First-principles data

| Formula | Symmetry | System | Theory | Remark | Result | measured |
|---|---|---|---|---|---|---|
| As₂Ga₄NSb | I-42m | at a pressure of 1 GPa | HSE06 | - | lowest optical phonon at the zone centre (negative if imaginary) 83.48 cm⁻¹ | - |
| BrCs₂F₅KMo | I4mm | - | r²SCAN | - | volume 24 Å³ per atom | - |
| Hf3Fe2Ni | P4/mmm | - | HSE06 | - | lowest optical phonon at the zone centre (negative if imaginary) 37.57 cm⁻¹ | - |
| half-Heusler GeHfPt | - | +1.2% uniaxial deformation along [001] | HSE06 | - | computed band gap 1.5 eV | - |
| Sn3AsO4F3 | R3 | - | r2SCAN+rVV10 | - | computed band gap 3.8 eV | - |
| HfMo₂O₈ | P-3m1 | - | rVV10 | doubtful: it relaxed to a cell whose proportions differ from the given one's by over 8% | hole mass (harmonic mean over directions) 2.905 m_e; elastic constant C11 65.04 GPa; elastic constant C12 124.1 GPa; elastic constant C13 23.93 GPa; elastic constant C33 13.14 GPa | - |
| CuInY | P6₃/mmc | - | HISS | - | computed band gap 0.0 eV | - |
| SiGe | Cm | - | PBEsol | without LO-TO splitting | highest zone-center phonon frequency 475 cm⁻¹ | Si0.5Ge0.5 (diamond-type random alloy, Fd-3m): highest zone-centre phonon 490 cm⁻¹ (film, 300 K, Raman scattering) |
| Ca₄Mg | I4/m | - | r²SCAN | - | formation energy 0.0 eV per atom | - |
| Mn₅Os | Cmmm | - | PBEsol+DMFT | - | largest lasting moment of a d shell in the paramagnet 0.871 μB; largest instantaneous moment of a d shell 2.213 μB; mass enhancement of the quasiparticles 1.978 | - |
| BaO₇Si₂Zr | C2 | - | r2SCAN+D3(BJ) | - | static dielectric constant 14 | - |
| PdSiS3 | C2/m | - | rVV10 | - | lowest optical phonon at the zone centre (negative if imaginary) 52.40 cm⁻¹ | - |